First-principles data

PET-OMAD-S (machine-learned potential) predicts that Ba2LaTaO6 (space group R-3) (at 16 GPa) has a volume of 14.4 Å³ per atom.
optB86b-vdW predicts that r-BN (space group R3m) has a volume of 8.8 Å³ per atom. In the lab, BN (F-43m) shows a volume of 5.91 Å³/atom (diffraction).
BLYP predicts that InAl3P2As2 (space group Pmm2) (external pressure of 1.5 GPa) has a volume of 24.3 Å³ per atom.
WC gives YGa6 (space group Pm-3m) a volume of 29.0 Å³ per atom. Experimentally, YGa6 (P4/nbm) has a volume of 19.07 Å³/atom (diffraction).
r2SCAN+rVV10 predicts that SiGe (space group Cm) (+3% biaxial strain in the (001) plane) has a volume of 22.3 Å³ per atom.
Stillinger-Weber (force field) gives HgZnTe2 (space group P3m1) a volume of 30.9 Å³ per atom.
DFT-PBE predicts that iron palladium (space group Pm-3m) (remark: not the ground state) has a volume of 14.2 Å³ per atom.
DFT (LDA) predicts that AsSbSTe2 (space group R3m) has a volume of 25.7 Å³ per atom.
DFT-PBEsol gives barium tellurite (space group P2_1/m) a volume of 18.3 Å³ per atom. In the lab, BaTeO3 (P21/m) shows a volume of 18.76 Å³/atom (diffraction).
PBE+U gives EuLu2ZnO5 (space group I4/mcm) a volume of 12.7 Å³ per atom.
DFT-r2SCAN gives WTi3O8 (space group Cm) (ε_biax = -2.4% in the (001) plane) (remark: doubtful: the cell's symmetry or starting geometry may have kept it from a lower structure) a volume of 11.4 Å³ per atom.
DFT-r2SCAN gives Ti3TaNb4Ru8 (space group P4mm) (at 8 GPa) a volume of 14.8 Å³ per atom.
CHGNet 0.3.0+D3(BJ) (machine-learned potential) predicts that Ga2ScN3 (space group P63mc) (+2.4% uniaxial strain along [11-20]) has a volume of 12.4 Å³ per atom.
DFT-PBE predicts that Cd4ZnTe5 (space group Imm2) (ε_biax = -4.5% in the (001) plane) has a volume of 33.5 Å³ per atom.
PBE+D3 predicts that InAlN2 (space group P3m1) (ε_biax = +2% in the (10-10) plane) has a volume of 13.3 Å³ per atom.
GFN1-xTB (tight binding) predicts that AlB4N3As2 (space group Cm) (external pressure of 3 GPa) (remark: doubtful: it relaxed to a cell whose proportions differ from the given one's by over 8%) has a volume of 11.5 Å³ per atom.
rigid-ion Morse (force field) predicts that CaSrSn2O6 (space group I-42m) has a volume of 12.9 Å³ per atom.
rev-vdW-DF2 predicts that wurtzite aluminum nitride (ε_biax = +1.2% in the (0001) plane) has a volume of 10.8 Å³ per atom. When unstrained AlN (P63mc) is measured, the volume is 10.43 Å³/atom (diffraction).
PBE+D4 gives AgZn3 (space group P-6m2) (+3.6% biaxial strain in the (0001) plane) a volume of 15.7 Å³ per atom.
DFT-PBEsol predicts that SrCaPI (space group Pmm2) (external pressure of 3 GPa) has a volume of 37.1 Å³ per atom.
rigid-ion Morse (force field) predicts that GeSiO4 (space group P6_3mc) has a volume of 18.9 Å³ per atom.
DFT-PBEsol gives B4Si (space group R-3m) a volume of 9.1 Å³ per atom.
DFT-PBEsol predicts that TaNb4N5 (space group Amm2) has a volume of 10.6 Å³ per atom.
DFT-PBEsol predicts that NiCu (space group Cmmm) has a volume of 10.9 Å³ per atom.
DFT-PBEsol gives η-MgZn2 (space group P6_3/mmc) a volume of 15.9 Å³ per atom. In experiments on it, the volume is 16.23 Å³/atom (diffraction).
vdW-DF-cx predicts that TaWSe4 (space group P-6m2) has a volume of 20.8 Å³ per atom.
WC predicts that Zr2VNb2N5 (space group R3m) has a volume of 10.7 Å³ per atom.
DFT-PBEsol predicts that Ba2SrTi3O9 (space group P-3m1) has a volume of 12.3 Å³ per atom.
SevenNet-l3i5 (machine-learned potential) gives Cd4Te3Se (space group P-43m) (-1% biaxial strain in the (111) plane) a volume of 34.4 Å³ per atom.
DFT-PBEsol predicts that Y4Sc3InN8 (space group P2/m) has a volume of 12.9 Å³ per atom.
PET-OMAD-S (machine-learned potential) predicts that TiVMoN3 (space group P3m1) (at 4.5 GPa) has a volume of 9.0 Å³ per atom.
DFT-PBEsol gives Fe2SSe (space group P-6m2) a volume of 12.7 Å³ per atom.